DFT results

PBEsol predicts that TaW2Re [#216] has a V/N of 16 Å3/atom. Buckingham (force field) predicts that anatase TiO2 [I41/amd] (+1% uniaxial strain along [110], other dimensions held) has a strain energy of 1.062 meV atom⁻¹ and a longitudinal stress in uniaxial tension (+) or compression (−) of 3.006 GPa. r2SCAN+D4 predicts that PHF2 [#19] ((001) plane strained biaxially by +2%) has a calculated bandgap of 3.6 eV. Experimentally, unstrained RhSn (P213) has a volume of 16.92 Å³/atom (diffraction). PBEsol predicts that RhSn [#198] (uniaxial strain ∥ [110]: +0.5%) (remark: doubtful: the pseudopotential, basis or grid may have caused an error) has a V/N of 18 Å3/atom. Experiment gives CuSbS2 (Pnma) a volume of 20.70 Å³/atom (diffraction). PET-OMat-S (machine-learned potential) predicts that CuSbS2 (copper antimony disulfide) [#166] has a V/N of 19 Å3/atom. PW91 predicts that In4GaAlN6 [#156] (remark: doubtful: the gap is so narrow that the bands may be inverted) has an electron effective mass m* of 0.05 m_0. GW (G0W0@PBEsol) gives Mg3CdO4 [Pm-3m] a calculated minimum direct energy gap of 4.934 eV. Experiment gives BaTiO3 (P4mm) a volume of 12.86 Å³/atom (diffraction). PBE predicts that tetragonal BTO has a V/N of 13 Å3/atom.